Computed values

PBE predicts that alpha-germanium telluride (-1.5% biaxial strain parallel to (11-20)) has a volume per atom of 27.3 Å3/atom. In experiments on unstrained GeTe (Fm-3m), the volume is 27.27 Å³/atom (diffraction).
PBE predicts that CaMgMnO4 (space group No. 42) has a maximum local spin moment of 2.501 μB.